{"compound": "rhombohedral Sc2OSeF2", "space_group": "R-3m, #166", "method": "DFT-HSE06", "calculated Eg^dir [eV]": 2.945}
{"compound": "orthorhombic Cu2ZnTiS2Se2", "space_group": "Fmm2, #42", "method": "DFT-PBEsol", "calculated Eg^dir [eV]": 0.607}
{"compound": "triclinic Pb2HgSeTe2", "space_group": "P1, #1", "method": "DFT-HSE06", "calculated Eg^dir [eV]": 1.339}
{"compound": "MgHgBeS3", "space_group": "Imm2", "system": "-1.5% biaxial strain in the (001) plane", "method": "DFT-HSE06", "calculated Eg^dir [eV]": 2.559, "strain energy [meV per atom]": 2.352, "average in-plane normal stress (+ tensile, − compressive) [GPa]": -1.243}
{"compound": "tetragonal SrCu2Se2", "space_group": "I4/mmm, #139", "system": "same cell size and shape as SrCu2S2", "method": "PBEsol0", "calculated Eg^dir [eV]": 2.035}
{"compound": "tetragonal In3GaAs4", "space_group": "P-4m2, #115", "method": "DFT-HSE06", "calculated Eg^dir [eV]": 0.468, "observed": "In0.75Ga0.25As (alloy, F-43m): band gap = 0.57 eV (12 K, band-to-band photoluminescence peak)"}
{"compound": "trigonal CdBeSSe", "space_group": "P3m1, #156", "method": "DFT-HSE06", "calculated Eg^dir [eV]": 1.840}
{"compound": "tetragonal PbO2", "space_group": "I41/amd, #141", "system": "biaxially strained by +1.5% in the (100) plane", "method": "DFT-HSE06", "calculated Eg^dir [eV]": 1.139}
{"compound": "rhombohedral BSe", "space_group": "R-3m, #166", "system": "+1.6% biaxial (0001) strain at constant perpendicular cell length", "method": "HSE06+D3(BJ)", "remark": "doubtful: a control may not isolate what it is meant to, or may not be quite as described", "calculated Eg^dir [eV]": 3.764}
{"compound": "trigonal MgZn7O8", "space_group": "P3m1, #156", "system": "biaxially strained by +3% in the (0001) plane", "method": "DD-r²SCANH", "calculated Eg^dir [eV]": 3.770}
{"compound": "cubic KSrHgSb", "space_group": "F-43m, #216", "method": "DD-PBE0", "calculated Eg^dir [eV]": 1.191}
{"compound": "monoclinic HfTiO4", "space_group": "P21/m, #11", "method": "DFT-HSE06", "calculated Eg^dir [eV]": 4.489}
{"compound": "In3GaP4", "space_group": "P-4m2", "method": "r²SCAN+D3(BJ)", "calculated Eg^dir [eV]": 1.156, "observed": "In0.75Ga0.25P (P63mc): band gap = 1.6 eV (nanostructure, 10 K, photoluminescence assigned to band-to-band emission)"}
{"compound": "monoclinic W2MoS3Se3", "space_group": "Cm, #8", "method": "DD-RSH-CAM+SOC", "calculated Eg^dir [eV]": 1.853}
{"compound": "rhombohedral CaZnPH", "space_group": "R-3m, #166", "method": "DFT-PBEsol", "calculated Eg^dir [eV]": 1.902}
{"compound": "triclinic HgHBr", "space_group": "P1, #1", "system": "same cell size and shape as HgHI", "method": "HSE06+D3(BJ)", "calculated Eg^dir [eV]": 2.580}
{"compound": "rhombohedral PtN2O2", "space_group": "R-3m, #166", "system": "at 3 gigapascals", "method": "HSE06+D3", "calculated Eg^dir [eV]": 4.103}
{"compound": "rhombohedral MgCd2ZnTe4", "space_group": "R3m, #160", "method": "DFT-r2SCAN", "calculated Eg^dir [eV]": 1.354}
{"compound": "monoclinic GaAl3N2P2", "space_group": "Pm, #6", "system": "+4.5% [001] uniaxial strain, lateral dimensions fixed", "method": "DFT-r2SCAN", "calculated Eg^dir [eV]": 0.970}
{"compound": "cubic Mg3ZnTe4", "space_group": "P-43m, #215", "system": "+4.5% biaxial (111) strain at constant perpendicular cell length", "method": "HISS", "calculated Eg^dir [eV]": 2.633}
{"compound": "tetragonal GaAlN2", "space_group": "P-4m2, #115", "system": "at 2.5 gigapascals", "method": "DFT-HSE06", "calculated Eg^dir [eV]": 4.176}
{"compound": "rhombohedral MgCN2", "space_group": "R-3m, #166", "system": "uniaxially strained by +1% along [0001]", "method": "DD-r²SCANH", "calculated Eg^dir [eV]": 7.288}
{"compound": "monoclinic AgP2", "space_group": "P21/c, #14", "method": "evGW0@r²SCAN", "calculated Eg^dir [eV]": 1.191}
{"compound": "rhombohedral CsZn2BO3Cl2", "space_group": "R32, #155", "system": "biaxially strained by -1.5% in the (0001) plane", "method": "DFT-HSE06", "calculated Eg^dir [eV]": 5.953, "strain energy [meV per atom]": 3.249, "average in-plane normal stress (+ tensile, − compressive) [GPa]": -1.475}